Task: estimate the PET-OMAD, Reuss's bound at 300 K, on a structure that the potential relaxed and DFT didn't result for hexagonal rhenium diboride.
Answer: bulk modulus B_0 305 GPa
Experimentally, it has a bulk modulus of 334 GPa.

Task: estimate the BEEF-vdW result for alpha-ferric oxide [R-3c].
Answer: heat of formation -1.33 eV/atom
Experimentally, Fe2O3 (R-3c) has a formation enthalpy of -824.4 kJ/mol (hematite, 298 K).

Q: What does B3LYP give for orthorhombic CsCdAuS₂ [Cmme]?
A: The lattice constant a is 6.998 Å, the b lattice parameter is 14.397 Å and the c-axis lattice parameter is 6.357 Å.
In the lab, CsCdAuS2 (Cmme) shows a = 6.583, b = 14.055, c = 6.037 Å (diffraction, on the paper's own axes).

Task: estimate the optB86b-vdW result for Ba6BiB3S12 [P21/c].
Answer: lattice constant a 12.857 Å, b lattice parameter 21.061 Å, c-axis lattice parameter 8.318 Å and crystallographic angle β 101.44 degrees

Q: What does GGA-PBE give for β-magnesium silicide?
A: The elastic constant C33 is 116 GPa, the elastic constant C44 is 45.0 GPa and the elastic constant C66 is 45.0 GPa.
As measured, it has a C44 of 46.4 GPa.

Task: estimate the G0W0 and the Bethe-Salpeter equation, for the lowest exciton, which may be dark or indirect result for tetragonal Na₃WO₄Cl [P4/nmm] (structure from r2SCAN relaxation).
Answer: calculated optical bandgap (E_g^opt) 5.60 eV

Q: What does r2SCAN meta-GGA give for cubic potassium iodide [Fm-3m]?
A: The atomic volume is 44.5 A^3/atom.
As measured, it has a volume of 43.78 Å³/atom (diffraction).

Task: estimate the MS2 result for KB3O5 [P21/c].
Answer: heat of formation -2.46 eV/atom
In the lab, K2B6O10 (phase not stated) shows a formation enthalpy of -1107.4 kcal/mol (polycrystal, 298 K, solution calorimetry).

Q: What does HSEsol give for double perovskite barium magnesium tungstate [Fm-3m]?
A: The atomic volume is 12.9 A^3/atom.
Experimentally, it has a volume of 13.35 Å³/atom (diffraction).

Task: estimate the r2SCANh result for tetragonal sodium thiophosphate [P-42₁c] (remark: without LO-TO splitting).
Answer: highest phonon wavenumber at q = 0 (without LO–TO splitting) 571 1/cm
Experimentally, it has a highest zone-centre phonon of 570 cm⁻¹ (powder, 100 K, Raman).

Q: What does vdW-DF-cx give for antifluorite Li2Se [Fm-3m]?
A: The calculated E_g is 2.94 eV.

Q: What does AM05 give for hexagonal Sc₃In [P6₃/mmc]?
A: The heat of formation is -0.32 eV/atom.

Q: What does r2SCAN+D4 give for olivine cadmium orthogermanate?
A: The calculated direct band gap is 1.77 eV.

Q: What does SCAN give for L12 LuPt₃?
A: The net magnetic moment μ is 0.00 μB/atom.

Task: estimate the SCAN result for CsCl-type cesium bromide [Pm-3m].
Answer: heat of formation -2.01 eV/atom
When it is measured, the formation enthalpy is -395 kJ/mol (298 K).

Task: estimate the optB86b-vdW result for cubic cesium tellurium iodide [Fm-3m].
Answer: calculated E_g 1.11 eV
As measured, Cs2TeI6 (Fm-3m) has an optical gap of 1.52 eV (optical).

Task: estimate the GGA-PBEsol result for trigonal CaZn₂N₂ [P-3m1].
Answer: calculated E_g 0.78 eV
Measurements on it find a band gap of 1.8 eV (trigonal P-3m1, powder, 300 K, diffuse reflectance).

Task: estimate the BLYP result for calcium metagermanate perovskite [Pnma].
Answer: atomic volume 11.1 A^3/atom
Experimentally, CaGeO3 (Pnma) has a volume of 10.32 Å³/atom (diffraction).

Task: estimate the B3LYP result for orthorhombic terbium manganite [Pnma] (remark: the highest of several in any direction).
Answer: wavenumber of the LO mode at the zone centre 704 1/cm

Q: What does r2SCANh give for CaTi2O4-type magnesium chromite?
A: The bulk modulus B_0 is 210 GPa.
Measurements on it find a bulk modulus of 185.4 GPa (with its pressure derivative fixed at 4, by x-ray diffraction under pressure).

Task: estimate the PBE0 result for La2O2Te [I4/mmm] (on the r2SCAN structure).
Answer: calculated direct band gap 3.72 eV

Q: What does LAK give for gallium phosphide?
A: The atomic volume is 21.0 A^3/atom.
Experimentally, it has a volume of 20.24 Å³/atom (diffraction).

Q: What does B3LYP give for rock-salt AgCl [Fm-3m]?
A: The calculated E_g is 2.73 eV.
As measured, AgCl (Fm-3m) has a band gap of 3.2 eV (298 K).

Task: estimate the HSEsol result for cubic rubidium hexaiodotellurate.
Answer: atomic volume 42.6 A^3/atom

Task: estimate the MS2 result for cubic potassium tetracyanozincate [Fd-3m].
Answer: atomic volume 22.4 A^3/atom
Experimentally, it has a volume of 22.41 Å³/atom (diffraction).

Q: What does r2SCAN meta-GGA give for rutile-type cobalt(II) fluoride?
A: The lattice constant a is 4.663 Å and the c-axis lattice parameter is 3.185 Å.
In the lab, it shows a = 4.695, c = 3.177 Å (rutile).

Task: estimate the revPBE result for tetragonal HgIn₂Te₄ [I-42m].
Answer: total (electronic + ionic) dielectric constant 16.6
As measured, HgIn2Te4 (I-42m) has a static permittivity of 9.64 (defect stannite, single crystal, along c, 300 K, infrared reflectivity).

Task: estimate the PBE+D3 result for potassium chloride (remark: of the electrons alone, at long wavelengths).
Answer: optical index n 1.53 and n_max − n_min 0.000
Experimentally, KCl (Fm-3m) has a refractive index of 1.4904 (sylvite, at 589.33 nm, in air).

Task: estimate the revPBE result for B11 ZrAg [P4/nmm].
Answer: heat of formation -0.12 eV/atom

Task: estimate the GGA-PBE result for hexagonal Fe₂BP₃O₁₂ [P6₃/m].
Answer: heat of formation -1.95 eV/atom

Task: estimate the revPBE result for B11 TiAu [P4/nmm].
Answer: atomic volume 17.5 A^3/atom
As measured, TiAu (Pm-3m) has a volume of 17.23 Å³/atom (diffraction).

Q: What does GGA-PBEsol give for monoclinic Cs₃Nb₂AsSe₁₁ [Cc]?
A: The atomic volume is 30.8 A^3/atom.
As measured, Cs3Nb2AsSe11 (Cc) has a volume of 31.08 Å³/atom (diffraction).